Simulation summary

Q: What does PET-MAD-S 1.6+D3(BJ) (machine-learned potential) give for HfSiC2 (space group P3m1)?
A: The elastic stiffness constant C44 is 31.66 GPa and the Poisson's ratio (Hill) is 0.322.

Task: estimate the SevenNet-0 (machine-learned potential) result for SnSiO4 (space group I41/amd).
Answer: elastic stiffness constant C44 83.33 GPa, Poisson's ratio (Hill) 0.301, longitudinal wave velocity of the polycrystalline aggregate 7.702 km/s, isotropic aggregate VS 4.110 km/s and elastic Debye temperature θD 613.2 K

Task: estimate the WC result for silver indium telluride chalcopyrite.
Answer: elastic stiffness constant C44 19.34 GPa, Poisson's ratio (Hill) 0.363, longitudinal wave velocity of the polycrystalline aggregate 3.235 km/s, isotropic aggregate VS 1.499 km/s and elastic Debye temperature θD 155.6 K
Measurements on it find a longitudinal speed of sound of 3.159 km/s (diamond-like, ceramic, ultrasonic resonance interference), a transverse speed of sound of 1.5 km/s (at room temperature, by ultrasonic pulse-echo, on a polycrystal) and a Debye temperature of 156 K (calorimetric, low-temperature heat capacity).

Q: What does PET-MAD-S 1.6 (machine-learned potential) give for Al5PAs4 (space group R3m)?
A: The elastic stiffness constant C44 is 35.81 GPa.

Task: estimate the PET-OMAD-S (machine-learned potential) result for Al4As2S3 (space group P-6m2).
Answer: elastic stiffness constant C44 1.39 GPa and maximum phonon frequency at Γ (simulation cell) 387.2 1/cm

Q: What does PET-OMat-S+D3(BJ) (machine-learned potential) give for SnZnSe2 (space group R3m)?
A: The elastic stiffness constant C44 is 9.51 GPa.

Task: estimate the PET-OMat-S (machine-learned potential) result for HfZr2CN2 (space group P-3m1).
Answer: elastic stiffness constant C44 159.7 GPa, Poisson's ratio (Hill) 0.233, longitudinal wave velocity of the polycrystalline aggregate 6.890 km/s, isotropic aggregate VS 4.063 km/s and elastic Debye temperature θD 580.1 K

Task: estimate the MACE-MPA-0 (machine-learned potential) result for LaSiGeTaO8 (space group I-4m2).
Answer: elastic stiffness constant C44 21.14 GPa, maximum phonon frequency at Γ (simulation cell) 840.9 1/cm, energy of mixing ΔE_mix (reference states: LaSi2TaO8 and LaGe2TaO8, both in space group I-4m2) 6.781 meV atom⁻¹ and Poisson's ratio (Hill) 0.370

Task: estimate the SevenNet-l3i5 (machine-learned potential) result for Mg2Pt3O8 (space group R-3m).
Answer: elastic stiffness constant C44 9.31 GPa, Poisson's ratio (Hill) 0.378, longitudinal wave velocity of the polycrystalline aggregate 4.460 km/s, isotropic aggregate VS 1.978 km/s and elastic Debye temperature θD 289.1 K

Q: What does PET-OMat-S (machine-learned potential) give for CoNi3 (space group I4/mmm)?
A: The elastic stiffness constant C44 is 134.9 GPa, the Poisson's ratio (Hill) is 0.284, the longitudinal wave velocity of the polycrystalline aggregate is 5.955 km/s, the isotropic aggregate VS is 3.271 km/s and the elastic Debye temperature θD is 491.4 K.

Q: What does PET-MAD-S 1.6 (machine-learned potential) give for Ba2CaF6 (space group P-3m1)?
A: The elastic stiffness constant C44 is 29.57 GPa.

Task: estimate the MACE-MPA-0+D3(BJ) (machine-learned potential) result for LaGe2TaO8 (space group I-4m2).
Answer: elastic stiffness constant C44 61.37 GPa, maximum phonon frequency at Γ (simulation cell) 851.4 1/cm, Poisson's ratio (Hill) 0.334, longitudinal wave velocity of the polycrystalline aggregate 6.502 km/s, isotropic aggregate VS 3.249 km/s and elastic Debye temperature θD 464.0 K